MACE-MPA-0+D3(BJ) (machine-learned potential) predicts that orthorhombic tin(II) oxide (#36) (at 1.5 GPa) (remark: doubtful: it relaxed to a cell whose proportions differ from the given one's by over 8%) has a volume of 17.3 Å^3/atom. Experiment gives SnO (Cmc21) at ambient pressure a volume of 19.88 Å³/atom (diffraction).

HSE06@PBE gives In2GaAlN4 (P3m1) a calculated energy band gap of 1.54 eV.

r2SCAN gives In2AsSb (P3m1) a volume of 31.8 Å^3/atom.

PBE predicts that WMoSe3Te (Imm2) (remark: doubtful) has an effective mass of electrons of 0.49 m0.